Computed values

With GLLB-SC, we obtain for Zn3S2Se [P3m1, no. 156] ((11-20) biaxial strain, ε = +2.4%) a CBM effective mass of 0.16 m_e.
With PET-OMAD-S+D3(BJ) (machine-learned potential), we obtain for Li2CO3 [P63/mmc] a cell volume per atom of 9.2 Å^3/atom. Measurements on Li2CO3 (C2/c) find a volume of 9.73 Å³/atom (diffraction).
Calculations on TiSSe [C2/m, no. 12] with PBE+D3(BJ) yield an avg. NN distance at the Ti site (6 neighbors) of 2.475 angstrom.
With PET-OMat-S (machine-learned potential), we obtain for RhAuPb4 [I422, no. 97] ((001) biaxial strain, ε = +1%) a cell volume per atom of 24.9 Å^3/atom.
With PET-OMAD-S (machine-learned potential), we obtain for a sheet of Sn2GeMgO4 (uniaxial strain εxx = -0.8%, x ∥ shortest lattice vector) an E_strained − E_unstrained of 0.229 meV atom⁻¹ and a uniaxial stress as force per unit width (positive for tension) of -0.253 N/m.
With r2SCAN, we obtain for beta-CrPO4 [Cmcm, no. 63] ((001) biaxial strain, ε = +3%) (remark: not the ground state) a CBM effective mass of 1.28 m_e.
Calculations on In2Au2O3S3 [C2, no. 5] with PBEsol yield a CBM effective mass of 0.57 m_e.
With PBEsol, we obtain for HfZr3O8 [P-4m2] (+0.75% biaxial strain in the (001) plane) an a of 3.606 angstrom, a lattice constant c of 10.31 angstrom, a density of 7.186 g/cm³, a mean nearest-neighbor separation of 2.079 angstrom, a shortest O–X distance (X in the first shell) of 2.075 angstrom and a maximum distance from O to its first-shell neighbors of 2.081 angstrom.
Calculations on CoAgGe2 [Pmn2_1, no. 31] with LDA (remark: doubtful: it includes the strain energy of another functional's geometry) yield a formation enthalpy of 0.02 eV atom⁻¹.
Calculations on Ta6WB7 [C2/m, no. 12] with SCAN yield an electronic DOS in a window of about ±0.4 eV centered on the Fermi energy of 0.214 states/eV per atom.
With r2SCAN, we obtain for AgTa3O8 [Pmmn, no. 59] a computed Eg of 1.77 eV.
With SCAN, we obtain for SrInVO4 [I4mm, no. 107] (under 7.5 GPa) (remark: doubtful: the cells may be in different spin or electronic states, so their differences needn't come from the stated change) an electronic DOS in a window of about ±0.2 eV centered on the Fermi energy of 0.296 states/eV per atom.
With PBE, we obtain for tetragonal BaTiO3 [P4mm] (+1% uniaxial strain along [100]) a cell volume per atom of 13.5 Å^3/atom. As measured, unstrained BaTiO3 (P4mm) has a volume of 12.86 Å³/atom (diffraction).
With MACE-MPA-0 (machine-learned potential), we obtain for GaAl3O6 [R3] (+0.75% biaxial strain in the (0001) plane) a cell volume per atom of 9.1 Å^3/atom.
With PBEsol, we obtain for Li6MgBr8 [Fm-3m, no. 225] (cell parameters taken from Li6MgCl8) a computed Eg of 4.82 eV.
With PBEsol, we obtain for La4YLuO9 [Cm] (+0.5% biaxial strain in the (100) plane) (remark: doubtful) a hole eff. mass (directional harmonic avg.) of 2.697 m_e.
With LAK, we obtain for CoNiGeSi [Pmm2] a formation enthalpy of -0.02 eV atom⁻¹.
With PBE+D3(BJ), we obtain for WTaS3Se [P3m1] a formation enthalpy of -0.93 eV atom⁻¹.
With PET-OMAD-S (machine-learned potential), we obtain for AlBAs2 [P-6m2, no. 187] (remark: doubtful: it includes the strain energy of another functional's geometry) a formation enthalpy of 0.69 eV atom⁻¹.
With PBE, we obtain for InGaPBi [R3m] a bulk modulus B of 45 GPa.
Calculations on TiNiSi2 [P4/mmm, no. 123] ((001) biaxial strain, ε = +1.5%) with PBE yield an electronic DOS in a window of about ±0.2 eV centered on the Fermi energy of 0.482 states/eV per atom, an E_strained − E_unstrained of 4.336 meV atom⁻¹ and an average in-plane stress (tensile positive) of 3.662 GPa.
With PBEsol, we obtain for Ta2NbC3 [P-62m, no. 189] an electronic DOS in a window of about ±0.2 eV centered on the Fermi energy of 0.600 states/eV per atom.
With Stillinger-Weber (force field), we obtain for a sheet of MoSTe (+2% biaxial strain in its plane) a lowest optical phonon frequency at Γ (imaginary shown as negative) of 157.1 1/cm.
With PET-OMAD-S (machine-learned potential), we obtain for Na2TaNbO6 [P4/mmm, no. 123] (strained +2.25% in shear between [001] and [100]) an E_strained − E_unstrained of 1.398 meV atom⁻¹ and a shear stress σs of 1.619 GPa.
With PET-OMAD-S (machine-learned potential), we obtain for In7PAs3Sb3 [Imm2, no. 44] (remark: without LO-TO splitting) a highest Γ-point phonon frequency of 282 1/cm.
With PBEsol, we obtain for Au8O3S [P-42m] (-1.6% biaxial strain in the (001) plane) a cell volume per atom of 18.6 Å^3/atom.
With r2SCAN, we obtain for ScAuGe [P6_3mc, no. 186] a cell volume per atom of 18.7 Å^3/atom. In the lab, it shows a volume of 18.34 Å³/atom (diffraction).
With PBE, we obtain for Ni2Co3Al5 [P-6m2, no. 187] (cell parameters taken from Ru2Co3Al5) a total magnetic moment per atom of 0.56 μ_B/atom.
With PBEsol, we obtain for ErCoAuB2 [I-4m2, no. 119] a cell volume per atom of 12.2 Å^3/atom.
With rev-vdW-DF2, we obtain for Pt2ZnSn [F-43m, no. 216] (under 4 GPa) a computed Eg of 0.00 eV.
Calculations on InGa2P3 [Imm2, no. 44] with PBEsol (remark: doubtful: it includes the strain energy of another functional's geometry) yield a formation enthalpy of -0.32 eV atom⁻¹.
Calculations on MnFePdNi5 [Immm, no. 71] ((010) biaxial strain, ε = +2.4%) with MACE-MPA-0 (machine-learned potential) yield a cell volume per atom of 12.4 Å^3/atom.